Cs4ZnCdSb2H2 in Pm, -0.5% uniaxial strain along [001] by DFT-PBEsol => calculated bandgap energy 1.28 eV
BaSc$_{2}$Te$_{4}$O$_{12}$ in P-1, -2.4% uniaxial strain along [100] by DFT-HSE06 => calculated bandgap energy 4.74 eV
Mg2Sc6O in Fm-3m, -1.2% biaxial strain in the (001) plane by r²SCAN+D3(BJ)-ATM => calculated bandgap energy 0.00 eV
Al4ZrGeS10 in Amm2, -0.5% biaxial strain in the (100) plane by DFT-HSE06 => calculated bandgap energy 1.40 eV
Sn$_{3}$Sb$_{2}$Se$_{6}$ in P-31m, +0.75% shear strain between [11-20] and [0001] by DFT (LDA) => calculated bandgap energy 0.00 eV
MgZn$_{2}$O$_{3}$ in I-4m2, +2% biaxial strain in the (110) plane, other dimensions held by HSE06@PBE => calculated bandgap energy 3.08 eV [measured: MgZn2O3 (alloy, P63mc): band gap 3.99 eV (film, optical transmission)]
ZrTeHI in R3m by HISS => calculated bandgap energy 2.07 eV
triiron boride in I-42m, -3.6% biaxial strain in the (100) plane, other dimensions held by DFT-PBEsol => calculated bandgap energy 0.00 eV
Co2Ni3Al3 in Amm2 by BEEF-vdW => calculated bandgap energy 0.00 eV
VSn2Pt2Te10 in P-3m1 by rev-vdW-DF2 => calculated bandgap energy 0.00 eV
TiW$_{2}$AlC$_{2}$ in P6$_{3}$/mmc, -1.5% biaxial strain in the (0001) plane by PBEsol+DMFT => calculated bandgap energy 0.00 eV
A15 V$_{3}$Pd in Pm-3n, +1.2% shear strain between [110] and [001] by DFT-HSE06 => calculated bandgap energy 0.00 eV [measured: unstrained V3Pd (A15, Pm-3n): band gap 0 eV (a metal, no gap)]